First-principles data

zeta-Nb4C3, V_{Nb}⁰ defect (3-fold site), 28-atom cell by DFT-r2SCAN => electronic density of states near the Fermi level (within about 0.4 eV) 0.366 states/eV per atom
(110) 3C-SiC surface, 6.2 Å film, hydrogen-capped by DFT-PBEsol => electron affinity χ 2.79 eV
ordered Zr0.25Ti0.75O2 [Pm, monoclinic], V_{Ti}⁰ defect (site 2 of 3), 24-atom cell by DFT-PBEsol (remark: doubtful: differences from other cells or methods may come from unequal k-meshes, smearings or other settings) => largest atomic spin magnetic moment 0.578 μB
hcp Ag [P63/mmc], (11-20) surface, 4.3 Å film by DFT-PBE => calculated band gap 0.00 eV [experiment: bulk Ag (phase not stated): band gap = 0 eV (a metal, no gap)]
Sn3GeTe4 [R3m], neutral O interstitial, 32-atom cell, from the pure elements by MACE-MPA-0 (machine-learned potential) => formation energy E_f -1.34 eV
diaspore (HAlO2), (110) face, 6.9 Å film by DFT-PBE => height difference between the highest and lowest nuclei in the film 7.543 Å, minimum nearest-neighbour distance 0.979 Å
NbWS4 [Pmmn], neutral W vacancy, 24-atom cell, from the pure elements by DFT-PBE (remark: doubtful: it includes the strain energy of another functional's geometry) => formation energy E_f 5.16 eV
MgZrInC [P-6m2, hexagonal], Mg_{In}⁰ defect (next to 6 In and 6 Zr), 32-atom cell, from the pure elements by PET-OMat-S (machine-learned potential) => formation energy E_f 0.91 eV
In5GaAs6 [P-4m2] by DFT-r2SCAN => a 4.288 Å, lattice parameter c 17.97 Å
(100) epsilon-HfH2 surface, 5.2 Å film by LDA (VWN) => calculated band gap 0.00 eV
(11-20) InBP2 surface [R3m, rhombohedral], 7.3 Å film by DFT-r2SCAN => electron affinity χ 4.37 eV
(010) PtPdGe2 surface [Pmn21, orthorhombic], 11.4 Å film by DFT-PBE (remark: doubtful: it includes the strain energy of another functional's geometry) => γ_surf 1.26 J/m^2
YPt5 [P6/mmm, hexagonal], Sc_{Y} defect, 1 in 6 by MACE-MPA-0 (machine-learned potential) => energy of substitution 1.08 eV
In3AlGa2Se6 [Cm, monoclinic] by MACE-MPA-0+D3(BJ) (machine-learned potential) (remark: doubtful: it relaxed to a cell whose proportions differ from the given one's by over 8%) => bulk modulus 23 GPa
KI, (001)-cut slab, about 11 Å thick, with Rb for the outermost K by HSE06@PBE => electron affinity χ 1.37 eV
ordered Hg0.5Zn0.5S0.5Se0.5 [P3m1, trigonal], Bi_{Zn} defect, 1 in 9 by DFT-r2SCAN => a 4.159 Å, lattice parameter c 6.755 Å, mean distance between the dopant and its 4 nearest neighbours 2.795 Å, per-atom volume change ΔV/V_0 3.779 %
AlCl3 [C2/m, monoclinic] by r2SCAN+D4 => calculated band gap 5.86 eV
(10-10) PtCu5 surface [P-3m1, trigonal], 9.0 Å film by DFT-PBEsol => calculated band gap 0.00 eV
MoSeTe, Br_{Te} defect (site 1 of 2) in a sheet, 25% Br by DFT-r2SCAN (remark: doubtful) => work function φ 4.96 eV
Li2CrF6 [P42/mnm, tetragonal] by DFT-PBEsol => magnetic moment 0.22 Bohr magnetons per atom
(010) CoTe2 surface [Pnnm, orthorhombic], 9.3 Å film by DFT-PBE (remark: doubtful: it includes the strain energy of another functional's geometry) => γ_surf 0.28 J/m^2
pyrite-type ZnSe2 [Pa-3], Cl substituting for Se, 1 in 16 by DFT-PBE (remark: doubtful) => net μ_spin per cell 0.428 μB, largest atomic spin magnetic moment 0.146 μB
(110) fluorite-type PtAl2 surface, 10.4 Å film by DFT-PBEsol => work function φ 4.58 eV
(110) CoTi surface [Pm-3m, cubic], 12.5 Å film by DFT-r2SCAN (remark: doubtful) => work function φ 4.17 eV
Mn2AlB2 MAB phase by DFT-PBE => magnetic moment 0.15 Bohr magnetons per atom
FeCo8Se6S2 [I4/mmm, tetragonal] by PET-OMat-S (machine-learned potential) => Θ_D (elastic) 345.8 K
InAl2P2As [P3m1], Si substituting for As, 1 in 9 by DFT-PBE => calculated widest band gap in the vicinity of the Fermi level 1.265 eV, calculated E_gap (HOMO-LUMO) 0.000 eV
In3Sb3SeS2Te6, nanosheet by PET-OMAD-S (machine-learned potential) (remark: doubtful: the cell and its end members may not have kept one structure) => E_mix (reference: InSbSeTe2 and InSbSTe2 sheets of the same type) -0.644 meV atom⁻¹
ScInGeSiO7 [P1, triclinic] by SevenNet-0+D3(BJ) (machine-learned potential) => v_t (polycrystal) 3.385 km/s, Θ_D (elastic) 488.1 K
GdNi5 [P6/mmm, hexagonal] by DFT-r2SCAN (remark: doubtful: it includes the strain energy of another functional's geometry) => formation energy per atom -0.27 eV atom⁻¹ [experiment: formation enthalpy = -165 kJ/mol, or -0.285 eV/atom (powder, direct synthesis calorimetry)]
Be3ZnS2Se2 [R3m, rhombohedral] by DFT-PBEsol => volume 16.8 Å³ per atom
Cu3VSe2S2 [Cmm2] by DFT (LDA) => formation energy per atom -0.58 eV atom⁻¹